Computed values

We ran DFT (PBE) on monoclinic CuGaSSe (Cc, monoclinic) (-0.75% biaxial strain in the (001) plane) and found that its volume per atom is 20.7 Å³/atom.
When body-centered cubic Nb is calculated with DFT (PBE), the volume per atom is 18.1 Å³/atom. As measured, it has a volume of 18.56 Å³/atom (diffraction).
When orthorhombic Co4HfNbSi4 (cobalt hafnium niobium silicide) (Cmmm, orthorhombic) is calculated with DFT-LDA, the DOS within ~0.2 eV of EF is 0.472 states/eV per atom.
When orthorhombic InAl2P3 (indium aluminum phosphide) (Cmc21, orthorhombic) (-2.25% biaxial strain in the (001) plane, other dimensions held) is calculated with HSE06@PBE, the computed minimum vertical band gap is 2.858 eV.
When PdPtGeSi (Pm) is calculated with DFT (r2SCAN) (remark: doubtful: it includes the strain energy of another functional's geometry), the ΔEf is -0.52 eV/atom.
We ran DFT (r2SCAN) on trigonal Cd2HgZnS4 (cadmium mercury zinc sulfide) (P3m1, trigonal) (-0.8% biaxial strain in the (0001) plane) and found that its unit-cell parameter a is 4.035 Å, its unit-cell parameter c is 13.54 Å, its density ρ is 5.382 g/cc, its ⟨dNN⟩ is 2.463 Å, its shortest Cd nearest-neighbour distance is 2.519 Å and its first-shell Cd bond distance (max.) is 2.528 Å.
We ran DFT (PBE) on La2Ni7AlGe2 (P2/m) and found that its volume per atom is 15.3 Å³/atom.
We ran DFT (PBEsol) on cubic MnSe2 (manganese selenide) (Pa-3, cubic) and found that its DOS within ~0.4 eV of EF is 0.765 states/eV per atom, its spin polarisation in the vicinity of the Fermi level is -86.44 % and its maximum spin magnetic moment on a single atom is 1.132 μB. Experimentally, MnSe2 (cubic, Pa-3) has an ordered moment of 5 μB (for Mn, 4.2 K).
When orthorhombic Ag2FeSi2O6 (Fdd2, orthorhombic) is calculated with DFT (r2SCAN), the maximum spin magnetic moment on a single atom is 3.620 μB.
When cubic Li2O (lithium oxide) (Fm-3m, cubic) is calculated with PET-MAD-S 1.6 (machine-learned potential) (remark: without LO-TO splitting), the maximum zone-center phonon frequency (no LO-TO splitting) is 563 cm-1. As measured, Li2O (Fm-3m) has a highest zone-centre phonon of 520 cm⁻¹ (antifluorite, powder, Raman spectroscopy).
When orthorhombic MgMn2O4 (magnesium manganese oxide) (Cmc21, orthorhombic) is calculated with vdW-DF-C09, the volume per atom is 9.5 Å³/atom. In the lab, MgMn2O4 (I41/amd) shows a volume of 10.88 Å³/atom (diffraction).
We ran PET-MAD-S 1.6 (machine-learned potential) on orthorhombic intermetallic Mo4Ag (Fmmm, orthorhombic) (+1.5% uniaxial strain along [010]) and found that its volume per atom is 16.2 Å³/atom.
We ran DFT (PBE) on Ti3Si3N8 (P-6) (on the lattice of Zr3Si3N8) and found that its ⟨dNN⟩ is 1.864 Å and its average distance from the Ti site to its 4 nearest neighbors is 1.975 Å.
We ran DFT-LDA on cubic intermetallic Co3Fe (Pm-3m, cubic) (remark: not the ground state) and found that its bulk modulus B0 is 187 GPa.
We ran DFT-LDA on nitratine (NaNO3) (R-3c) (+0.75% shear strain between [0001] and [11-20]) and found that its strain energy is 0.041 meV/atom and its shear stress τ is 0.155 GPa.
When cubic Sr2VReS6 (strontium vanadium rhenium sulfide) (Fm-3m, cubic) is calculated with DFT (r2SCAN) (remark: doubtful: it includes the strain energy of another functional's geometry), the ΔEf is -1.12 eV/atom.